First-principles data

cubic Sb$_{2}$O$_{3}$ | PBE | volume per atom 19.4 Å^3/atom [lab value: volume 17.34 Å³/atom (diffraction)]
TlVWO$_{6}$ (space group Ima2) | r²SCAN | volume per atom 14.8 Å^3/atom
MgMoO3(SeO3) (space group R-3) | r2SCAN+U | formation energy -1.84 eV/atom
PdHfF$_{6}$ (space group R$\bar{3}$) | r²SCAN | volume per atom 15.2 Å^3/atom
NaGaO2 (space group Pna21) | r2SCANh | magnetization M 0.00 μB/atom
Li14Si3O13 (space group C2) | a learned potential, on a structure that the potential relaxed and DFT didn't | volume after relaxation with a machine-learning interatomic potential instead of DFT 9.09 Å^3/atom | formation energy from a machine-learning potential on its own relaxed structure without DFT relaxation -2.577 eV/atom | energy relative to competing phases from a machine-learning potential, on a geometry optimized with the potential but not with DFT 46 meV per atom
Ca$_{5}$Sb$_{3}$As (space group P6$_{3}$/mcm) | r²SCAN | density 4.03 g/cm3 | decomposition energy (negative if stable) 72 meV per atom | E$_{coh}$ 3.48 eV/atom | total density of states (TDOS) at E$_{F}$ 0.45 per eV per atom
HfFe$_{6}$Al$_{6}$ (space group C2/m) | r²SCAN | maximum local moment m$_{max}$ 2.48 μB | saturation magnetization 0.83 T | unsigned degree of spin polarisation at E$_{F}$ 4 % | ferromagnetic stabilization energy relative to the lowest competing magnetic order 59 meV per magnetic atom
LuBe$_{2}$F$_{7}$ (space group C2/m) | r²SCAN | formation energy -3.78 eV/atom
LuIr$_{2}$Al (space group Fm$\bar{3}$m), spin polarization neglected | r²SCAN | volume per atom 16.0 Å^3/atom
KBaBiTeO$_{6}$ (space group P4/nmm) | HSE06 | volume per atom 15.2 Å^3/atom
Li2CaGeO4 (space group I-42m) | AFQMC on cohesion (with the RPA's size correction) | AFQMC cohesive energy 5.01 eV/atom | correlation share of E$_{coh}$ 35 %
ErRhPb (space group P$\bar{6}$2m) | PBE | formation energy -0.64 eV/atom
Ba$_{2}$HgAlSi$_{2}$ (space group P$\bar{6}$m2) | r²SCAN | density 5.39 g/cm3 | decomposition energy (negative if stable) 32 meV per atom | total density of states (TDOS) at E$_{F}$ 0.41 per eV per atom
RbMnF$_{6}$ (space group Fm$\bar{3}$m) | r2SCAN+U | calculated smallest direct gap 0.74 eV
Ba(ClO4)2 (space group C2/m) | r²SCAN | magnetization M 0.00 μB/atom